DFT results

According to r2SCAN+DMFT at 600 K with a fixed double counting, paramagnetic, LaCo2GeN (No. 63) has a DMFT gap in the paramagnetic phase of 0.0 eV, a largest unscreened (instantaneous) local moment along one axis within DMFT of 1.50 μ_B and a maximum persistent local magnetic moment along one axis in the paramagnetic state (DMFT) of 0.34 μ_B.
According to DFT (r2SCAN), intermetallic Mn24Al5 (No. 217) has a bulk modulus K of 74 GPa.
At the DFT (r2SCAN) level, TiSn7O16 (Immm) shows a V/N of 11.9 Å3/atom.
According to DFT (r2SCAN), B1 InP has a V/N of 20.7 Å3/atom. Experiment gives InP (F-43m) a volume of 25.41 Å³/atom (diffraction).
According to PBEsol+DMFT at 600 K with a fixed double counting, ZrTi2H4 (zirconium titanium hydride) (No. 227) has a relative DMFT spectral weight of the magnetic ions at the poorer gap edge (taken as 0 for no gap or a gap set by a wide band) of 0.00 %.
At the DFT (r2SCAN) level, AgZn2AlSe4 (silver zinc aluminum selenide) (No. 121) shows a density of 5.10 g/cm^3, a ΔE vs. competing phases of 10 meV atom⁻¹ and a cohesive energy per atom of 3.22 eV per atom.
According to DFT (r2SCAN), MgIn2O4 (Imma) has a bulk modulus K of 156 GPa.
At the DFT (r2SCAN) level, the (111) surface plane of SrAl4O7 (strontium aluminum oxide) (No. 15) shows an E_surf of 1.28 J m⁻².
At the r2SCAN+rVV10 level, Ag2BeSnS4 (silver beryllium tin sulfide) (No. 121) shows a total magnetic moment per atom of 0.00 μB/atom.
According to DFT (r2SCAN), NaFeAlH6 (sodium iron aluminum hydride) (No. 216) has a density of 3.03 g/cm^3, a ΔE vs. competing phases of 127 meV atom⁻¹ and a cohesive energy per atom of 2.67 eV per atom.
According to DFT (r2SCAN), nickeline (NiAs) (P63/mmc) has a V/N of 14.1 Å3/atom. As measured, NiAs (P63/mmc) has a volume of 14.07 Å³/atom (diffraction).
At the DFT (r2SCAN) level, Zn3MnCr8Se16 (zinc manganese chromium selenide) (No. 160) shows a V/N of 21.1 Å3/atom.
At the r2SCAN+rVV10 level, rock-salt LaSb (Fm-3m) shows a zinc-blende relative energy ΔE_ZB of 627 meV atom⁻¹.
At the DFT (r2SCAN) level, Ni5B2 (nickel boride) (No. 15) shows a V/N of 9.1 Å3/atom.
At the r2SCAN+U level, Mn5Ti(PO4)6 (P1) shows an enthalpy of formation of -2.42 eV per atom.
At the r2SCAN+rVV10 level, Sc3Bi2Te (scandium bismuth telluride) (No. 12) shows an enthalpy of formation of -1.02 eV per atom.
At the hybrid DFT (HSE06) level, Ag3SbS3 (P21/c) shows a total magnetic moment per atom of 0.00 μB/atom.
At the derived from diffusion Monte Carlo on cohesion (with LDA's fixed nodes) and from the RPA on formation and cohesion (on r2SCAN's orbitals) level, Mg3TeO6 (No. 148) shows a cohesive-energy deficit in the random-phase approximation (RPA) of 0.06 eV per atom.
According to DFT (r2SCAN), Sc2Se3 (scandium selenide) (No. 70) has a density of 4.48 g/cm^3, a ΔE vs. competing phases of -100 meV atom⁻¹ and a cohesive energy per atom of 5.10 eV per atom. Experimentally, it has a density of 4.55 g/cm³ (Sc2S3 type, orthorhombic, 298 K) and a cohesive energy of 4.91 eV per atom (heats of formation).
According to PBEsol+DMFT at 600 K with a fixed double counting, paramagnetic, Ca3Pd7C2 (calcium palladium carbide) (No. 166) has a DMFT gap in the paramagnetic phase of 0.0 eV, a mass renormalisation factor within DMFT of 1.02, a coefficient of the T-linear electronic heat capacity per formula unit in DMFT of 6.4 mJ/(mol K²), a largest unscreened (instantaneous) local moment along one axis within DMFT of 0.74 μ_B and a maximum persistent local magnetic moment along one axis in the paramagnetic state (DMFT) of 0.00 μ_B.
At the DFT (r2SCAN) level, ScNiSi (scandium nickel silicide) (No. 62) shows an enthalpy of formation of -0.91 eV per atom.
At the r2SCAN+D4 level, ikunolite (Bi4S3) shows an enthalpy of formation of -0.28 eV per atom.
According to r2SCAN+rVV10, CaSb4Te7 (No. 164) has a V/N of 32.9 Å3/atom.
According to derived from the RPA on formation and cohesion (on r2SCAN's orbitals), Ag2SnF7 (silver tin fluoride) (No. 15) has a random-phase approximation (RPA) formation energy E_f normalized per F atom of -2.62 eV.